Calculated properties

1. Sr2V2O7(110) surface (C2/m), film 17.6 angstroms in thickness: HSE06 calculated band gap 4.97 eV [expt.: bulk Sr2V2O7 (P-1): band gap = 2.97 eV (powder, UV-visible absorption edge)]